crystal, symmetry, case, functional, remark, result, experiment
trigonal Ti6Ta2Mo (11-20), "P-3, No. 147", 7.8 Å slab, r²SCAN, -, average nearest-neighbor distance 2.643 Å; film thickness t from the outermost nuclear positions 6.457 Å; shortest interatomic distance 2.576 Å, -
ScS, P63/mmc, "(11-20) surface, 9.0 Å film", HSE, -, calculated electronic band gap 0.00 eV, "bulk ScS (Fm-3m): band gap 0 eV (a metal, no gap)"
orthorhombic Si2CGe, "Pmc21, No. 26", "neutral Ge_Si (site 3 of 4), pure-element reservoirs, 32-atom supercell", HSE, doubtful: it includes the strain energy of another functional's geometry, defect formation enthalpy ΔHf 0.40 eV, -
Pb, I41/amd, -, MS2, -, density of states within about 0.4 eV of the Fermi energy 0.549 states/eV per atom, -
MgCd7Te8, Fmm2, "neutral Te vacancy (site 4 of 4), 32-atom cell", LDA, -, calculated largest gap near EF 0.978 eV; calculated occupied-unoccupied gap 0.978 eV, -
CaBi2S4, R-3m, -, rVV10, -, B0 41 GPa, -
MgCd2HgSeTe3, P1, -, r²SCAN, -, electron effective mass m* 0.09 m_e, -
cubic Pd2AuZn, "Fm-3m, No. 225", -, r2SCAN+SOC, -, mean atomic volume 15.2 Å³ per atom, -
Y5Ag, P4/mmm, "Zr substituting for Y (site 1 of 3), 1 in 20", GGA-PBEsol, -, density of states within about 0.4 eV of the Fermi energy 1.381 states/eV per atom, -
triclinic CuGaCl2I2, "P1, No. 1", "Br_Cl (site 1 of 2), 1-in-12 replacement", GGA-PBEsol, -, calculated largest gap near EF 1.964 eV; calculated occupied-unoccupied gap 1.964 eV, -
monoclinic lanthanum dititanate, "C2/m, No. 12", -, r²SCAN, -, mean atomic volume 16.5 Å³ per atom, La2Ti2O7 (P21): volume 12.65 Å³/atom (diffraction)
monoclinic Hf2ZrSnSe8, "P2/m, No. 10", "S_Se (site 2 of 4), 1-in-16 replacement", optB88-vdW, -, density of states within about 0.4 eV of the Fermi energy 0.198 states/eV per atom, -
SrLaCuSe3, P21/m, "(010) surface, 4.1 Å film", GGA-PBEsol, -, conduction band minimum below the vacuum level 3.01 eV, -
orthorhombic Mg2ZnO3, "Cmmm, No. 65", "neutral v_O (site 2 of 4), pure-element reservoirs, 48-atom supercell", SOGGA, doubtful: it includes the strain energy of another functional's geometry, defect formation enthalpy ΔHf 5.51 eV, -
triclinic Cs3Te2Se2 (110), "P-1, No. 2", 8.8 Å slab, r²SCAN, -, "calculated direct gap Eg,dir 1.145 eV", -
rhombohedral CdZn2S3 (11-20), "R3m, No. 160", 5.8 Å slab, vdW-DF2, doubtful: it includes the strain energy of another functional's geometry, specific surface energy 0.43 J/m^2, -